In the lab, unstrained MgTe (P63mc) shows a volume of 32.42 Å³/atom (diffraction).
Task: estimate the r²SCAN+SOC result for MgTe in P4$_{2}$/mnm, No. 136 (uniaxial [100] strain of +1%).
Answer: volume per atom 35 Å^3/atom

Task: estimate the DFT (r2SCAN) result for Cs$_{4}$TiO$_{4}$ in C2/m, No. 12.
Answer: mean bond length between the Ti site and its 4 nearest neighbours 1.901 Å

Q: What does DFT (LDA) give for SbSO in I4/mmm (at 2 GPa)?
A: The electronic DOS in a window of about ±0.2 eV centered on the Fermi energy is 0.114 states/eV per atom.

Task: estimate the DFT (r2SCAN) result for PdPt3Si4 in P-1 (-1.5% uniaxial strain along [100]).
Answer: first-shell Pt bond distance (max.) 2.959 Å and mean transverse strain ε$_{trans}$ 0.493 %

Q: What does DFT (r2SCAN) give for YCu$_{2}$AlGa in I4mm, No. 107 (P = 5 GPa)?
A: The volume per atom is 16 Å^3/atom.

Q: What does DFT (r2SCAN) give for CsNaZn$_{2}$P$_{2}$ in P4mm, No. 99?
A: The E$_{f}$ is -0.5 eV atom⁻¹.

Task: estimate the DFT (LDA) result for BaAg2GeSi in I4mm.
Answer: electronic DOS in a window of about ±0.2 eV centered on the Fermi energy 0.363 states/eV per atom

Task: estimate the DFT (PBEsol) result for BaCaIr$_{2}$O$_{8}$ in C2, No. 5.
Answer: calculated band gap 0.0 eV

Q: What does DD-RSH-CAM give for Sr$_{2}$SiO$_{4}$ in I4/mmm, No. 139?
A: The calculated band gap is 7.4 eV.

Q: What does DFT (r2SCAN) give for CaTaO$_{3}$ in I4/mcm, No. 140 (constrained to the SrTaO$_{3}$ lattice)?
A: The electronic DOS in a window of about ±0.4 eV centered on the Fermi energy is 0.297 states/eV per atom.

Task: estimate the rigid-ion Morse (force field) result for α-PbO2-type SnO2 in Pbcn (-1.5% biaxial strain in the (100) plane).
Answer: strain energy 5.038 meV atom⁻¹ and average in-plane stress (tensile positive) -4.610 GPa

Task: estimate the MS0 result for Ru$_{2}$Te in P6$_{3}$/mmc, No. 194.
Answer: electronic DOS in a window of about ±0.2 eV centered on the Fermi energy 0.886 states/eV per atom

Q: What does DFT (LDA) give for Ti2PBi in P63/mmc (on the lattice of Ti2PSb)?
A: The electronic DOS in a window of about ±0.2 eV centered on the Fermi energy is 0.376 states/eV per atom.

Q: What does MN15-L give for Nb$_{2}$TaVGe$_{2}$ in Immm, No. 71?
A: The calculated band gap is 0.0 eV.

Task: estimate the HSE06+D3(BJ) result for C$_{18}$H$_{16}$N$_{4}$O$_{2}$ in P-1, No. 2.
Answer: calculated lowest direct band-gap energy E$_{dir}$ 2.410 eV and reciprocal of the direction-averaged inverse hole effective mass 4.431 m₀

Task: estimate the DFT (r2SCAN) result for TaIr$_{5}$ in C2/m, No. 12.
Answer: E$_{f}$ -0.4 eV atom⁻¹

Task: estimate the r²SCAN+D3(BJ) result for GaBr2I in C2/m (at 4 GPa).
Answer: calculated band gap 3.1 eV

When MoSe2 (1H monolayer, P63/mmc) is measured, the electron mass is 0.8 m_e (monolayer, temperature dependence of Shubnikov-de Haas oscillation amplitude).
Task: estimate the vdW-DF-cx result for MoSe$_{2}$ in P-6m2, No. 187 (P = 2 GPa).
Answer: electron band mass 0.59 m₀

Experiment gives YAsS (Pnma) a = 16.889, b = 3.806, c = 3.841 Å (high-resolution synchrotron powder X-ray diffraction, on the paper's own axes).
Task: estimate the DFT (PBEsol) result for YAsS in Pnma, No. 62.
Answer: lattice parameter a 16.78 Å, unit-cell parameter b 3.777 Å, c-axis lattice parameter 3.791 Å, ρ 5.417 g/cm³ and mean nearest-neighbour distance 2.694 Å

Q: What does DFT (r2SCAN) give for CrGaBr2F in P4/mmm (spins alternating (110) planes)?
A: The calculated band gap is 0.4 eV.

Q: What does vdW-DF3-opt2 give for Sr$_{2}$CoVO$_{6}$ in Fm-3m, No. 225 (remark: without LO-TO splitting)?
A: The top zone-centre optical mode is 768 1/cm.

Q: What does AM05 give for BaCuSO in Pmmm, No. 47?
A: The bulk modulus B$_{0}$ is 70 GPa.

Q: What does EAM (force field) give for Pt2CuAl in P2/m (-2% uniaxial strain along [001]) (remark: doubtful: it relaxed to a cell whose proportions differ from the given one's by over 8%)?
A: The volume per atom is 14 Å^3/atom.

As measured, La2MoO6 (I-42m) has a band gap of 3.65 eV (powder, absorption edge from reflection spectrum).
Task: estimate the hybrid DFT (HSE06) result for La2MoO6 in I-42m.
Answer: calculated lowest direct band-gap energy E$_{dir}$ 5.088 eV and median optical excitation energy 9.420 eV